Mg2BeCd2Te5 [R3m] was studied in GGA-PBE, where its lattice constant a equals 4.505 angstrom, its c-axis lattice parameter equals 55.93 angstrom, its ρ equals 4.664 g cm⁻³, its mean nearest-neighbor separation equals 2.720 angstrom and its separation of the closest pair of atoms equals 2.445 angstrom.
An indium atom occupying a germanium lattice site in GST124 [R3m, no. 160] (1-in-4 replacement) was studied in rev-vdW-DF2, where its lattice constant a equals 4.291 angstrom, its c-axis lattice parameter equals 41.33 angstrom, its mean dopant-site bond length (CN = 3) equals 2.965 angstrom and its volume change per atom equals 0.759 %.
Within r²SCAN, a bismuth atom occupying a lead lattice site in PbGe [F-43m, no. 216] (12.5% Bi doping) is found to have a lattice constant a of 6.371 angstrom, a mean dopant-site bond length (CN = 4) of 2.814 angstrom and a volume change per atom of 1.231 %.
Within GGA-PBEsol, Al₂NP [R-3m, no. 166] is found to have a lattice constant a of 3.142 angstrom, a c-axis lattice parameter of 16.59 angstrom, a ρ of 3.474 g cm⁻³, a mean nearest-neighbor separation of 2.220 angstrom and a separation of the closest pair of atoms of 2.151 angstrom.
Substitutional magnesium in α-titanium [P6₃/mmc, no. 194] (4.17% Mg doping) was studied in r²SCAN, where its lattice constant a equals 2.940 angstrom, its c-axis lattice parameter equals 4.653 angstrom, its mean dopant-site bond length (CN = 12) equals 2.934 angstrom and its volume change per atom equals 0.647 %.
Within GGA-PBE, PbSr [Cmcm, no. 63] is found to have a lattice constant a of 5.124 angstrom, a b lattice parameter of 12.41 angstrom, a c-axis lattice parameter of 4.713 angstrom, a ρ of 6.535 g cm⁻³, a mean nearest-neighbor separation of 3.328 angstrom and a separation of the closest pair of atoms of 3.156 angstrom. In experiments on it, a = 5.018, b = 12.23, c = 4.648 Å (on the paper's own axes).
A gallium atom occupying a silicon lattice site in a sheet of silicon disulfide (1-in-8 replacement) was studied in GGA-PBE, where its lattice constant a equals 5.995 angstrom, its b lattice parameter equals 7.935 angstrom, its thickness d from the bottommost to the topmost atom equals 3.437 angstrom, its mean dopant-site bond length (CN = 4) equals 2.308 angstrom and its relative change in area per atom equals -1.214 %.
A bismuth atom occupying a titanium lattice site (site 1 of 3) in Ti₅HfN₆ [P-1, no. 2] (1-in-15 replacement) was studied in r²SCAN, where its lattice constant a equals 3.077 angstrom, its b lattice parameter equals 6.152 angstrom, its c-axis lattice parameter equals 6.881 angstrom, its mean dopant-site bond length (CN = 6) equals 2.316 angstrom and its volume change per atom equals 4.003 %.
Within GGA-PBEsol, an oxygen atom occupying a sulfur lattice site in manganese sulfide [R-3m, no. 166] (1-in-14 replacement) is found to have a lattice constant a of 3.544 angstrom, a c-axis lattice parameter of 8.554 angstrom, a mean dopant-site bond length (CN = 6) of 2.240 angstrom and a volume change per atom of -2.760 %.
Within GGA-PBEsol, CSi₂ [P-3m1, no. 164] is found to have a lattice constant a of 3.197 angstrom and a c-axis lattice parameter of 8.642 angstrom.
Within GGA-PBEsol, an iron atom occupying a titanium lattice site (site 2 of 2) in orthorhombic lanthanum dititanate [Cmc2₁, no. 36] (1-in-8 replacement) is found to have a lattice constant a of 3.912 angstrom, a b lattice parameter of 25.40 angstrom, a c-axis lattice parameter of 5.471 angstrom, a mean dopant-site bond length (CN = 5) of 1.909 angstrom and a volume change per atom of -0.663 %.
Within GGA-PBEsol, a copper atom occupying a cobalt lattice site (next to 2 Co, 2 Fe, 2 Mn and 6 Ni) in Ni₄Co₂FeMn [Pmm2, no. 25] (25% Cu doping) is found to have a lattice constant a of 3.502 angstrom, a b lattice parameter of 3.474 angstrom, a c-axis lattice parameter of 7.064 angstrom, a mean dopant-site bond length (CN = 12) of 2.488 angstrom and a volume change per atom of 0.633 %.
Within GGA-PBEsol, a tantalum atom occupying a tungsten lattice site (site 3 of 3) in MoW₃O₁₂ [P4mm, no. 99] (1-in-6 replacement) is found to have a lattice constant a of 5.348 angstrom, a c-axis lattice parameter of 7.859 angstrom, a mean dopant-site bond length (CN = 5) of 1.926 angstrom and a volume change per atom of 0.822 %.
Within GGA-PBEsol, LiAl [I41/amd] (under -0.75% of biaxial strain in the (001) plane) is found to have a lattice constant a of 4.436 angstrom and a c-axis lattice parameter of 6.377 angstrom.
BiSb₃Se₃Te₃ [P1, no. 1] was studied in r2SCAN+D3(BJ), where its lattice constant a equals 4.176 angstrom, its b lattice parameter equals 7.222 angstrom and its c-axis lattice parameter equals 10.38 angstrom.
Within GGA-PBE, O substituting for C in Hf3CN2 [P-3m1] (1 in 4) is found to have a lattice constant a of 3.235 angstrom, a c-axis lattice parameter of 7.883 angstrom, a mean dopant-site bond length (CN = 6) of 2.343 angstrom and a volume change per atom of -0.608 %.
Within GGA-PBE, Al₉Sc₉SN₁₇ [P31m, no. 157] is found to have a lattice constant a of 5.776 angstrom and a c-axis lattice parameter of 16.12 angstrom.
Within GGA-PBEsol, Ga substituting for Ge in CaGeN2 [I-42d] (1 in 8) is found to have a lattice constant a of 5.446 angstrom, a c-axis lattice parameter of 7.008 angstrom, a mean dopant-site bond length (CN = 4) of 1.940 angstrom and a volume change per atom of -0.139 %.
Within r²SCAN, PbZnPd₆ [P4/mmm, no. 123] is found to have a lattice constant a of 5.674 angstrom and a c-axis lattice parameter of 3.931 angstrom.
WMoS3Se [P3m1] was studied in PBE+D3(BJ), where its lattice constant a equals 3.181 angstrom and its c-axis lattice parameter equals 12.28 angstrom.
Pb₂SrBaO₆ [Imm2, no. 44] was studied in GGA-PBEsol, where its lattice constant a equals 5.977 angstrom, its b lattice parameter equals 8.431 angstrom, its c-axis lattice parameter equals 6.035 angstrom, its ρ equals 8.031 g cm⁻³, its mean nearest-neighbor separation equals 2.246 angstrom and its average distance between Pb and its 6 nearest neighbours equals 2.171 angstrom.
rhodium [Fm-3m, no. 225] was studied in r²SCAN, where its lattice constant a equals 3.804 angstrom, its ρ equals 12.41 g cm⁻³, its mean nearest-neighbor separation equals 2.690 angstrom and its separation of the closest pair of atoms equals 2.690 angstrom. As measured, Rh (Fm-3m) has a = 3.8 Å (fcc) and a density of 12.45 g/cm³ (fcc).
Within GGA-PBEsol, C11b NbSi2 [I4/mmm] is found to have a lattice constant a of 3.256 angstrom and a c-axis lattice parameter of 8.205 angstrom.
Within GGA-PBEsol, a phosphorus atom occupying a sulfur lattice site (next to 3 Sb) in a sheet of Bi₂Sb₂S₃Te₃ (1-in-6 replacement) is found to have a lattice constant a of 4.067 angstrom, a b lattice parameter of 7.099 angstrom, a thickness d from the bottommost to the topmost atom of 7.251 angstrom, a mean dopant-site bond length (CN = 3) of 2.633 angstrom and a relative change in area per atom of -1.086 %.
Within GGA-PBEsol, MoAl₇ [Pm-3, no. 200] is found to have a lattice constant a of 5.019 angstrom.
A tin atom occupying a gallium lattice site in zinc-blende gallium antimonide [F-43m, no. 216] (6.25% Sn doping) was studied in GGA-PBE, where its lattice constant a equals 6.261 angstrom, its mean dopant-site bond length (CN = 4) equals 2.878 angstrom and its volume change per atom equals 2.223 %.
Within GGA-PBEsol, a sulfur atom occupying a chlorine lattice site (4-fold site) in Sc₂PCl₃ [P4/mmm, no. 123] (8.33% S doping) is found to have a lattice constant a of 5.168 angstrom, a c-axis lattice parameter of 4.934 angstrom, a mean dopant-site bond length (CN = 4) of 2.500 angstrom and a volume change per atom of 0.089 %.
Within GGA-PBEsol, alpha-manganese sulfate is found to have a lattice constant a of 5.279 angstrom, a b lattice parameter of 8.073 angstrom and a c-axis lattice parameter of 6.781 angstrom. Experiment gives it a = 5.267, b = 8.046, c = 6.848 Å (diffraction, on the paper's own axes).
HfFeGe [P-62m] was studied in GGA-PBEsol, where its lattice constant a equals 6.439 angstrom, its c-axis lattice parameter equals 3.676 angstrom, its ρ equals 11.59 g cm⁻³, its mean nearest-neighbor separation equals 2.512 angstrom and its average distance between Ge and its 9 nearest neighbours equals 2.574 angstrom. Experiment gives it a = 6.56, c = 3.725 Å (single crystal, single-crystal X-ray diffraction).
bcc niobium was studied in GGA-PBEsol, where its lattice constant a equals 3.272 angstrom, its ρ equals 8.809 g cm⁻³, its mean nearest-neighbor separation equals 2.833 angstrom and its average distance between Nb and its 8 nearest neighbours equals 2.833 angstrom. As measured, Nb (Im-3m) has a = 3.29 Å (bcc, 298 K) and a density of 8.55 g/cm³ (annealed sheet).
A zinc atom occupying a platinum lattice site in orthorhombic platinum silicide [Pnma, no. 62] (12.5% Zn doping) was studied in LDA, where its lattice constant a equals 5.551 angstrom, its b lattice parameter equals 3.600 angstrom, its c-axis lattice parameter equals 5.910 angstrom, its mean dopant-site bond length (CN = 10) equals 2.630 angstrom and its volume change per atom equals 0.012 %.
P substituting for Te in TaTe2 [P63/mmc] (1 in 16) was studied in PBE+D3(BJ) (remark: doubtful: the cells may differ in a second way, such as a distortion that only some of them made, so their differences needn't come from the stated change), where its lattice constant a equals 3.631 angstrom, its c-axis lattice parameter equals 12.96 angstrom and its volume change per atom equals -1.576 %.